How well do first-principles methods describe CuMo2SbO8 (C2/c)?

Volume
- calculated, r2SCAN: 12.19 Å³/atom
- measured: 12.21 Å³/atom (diffraction)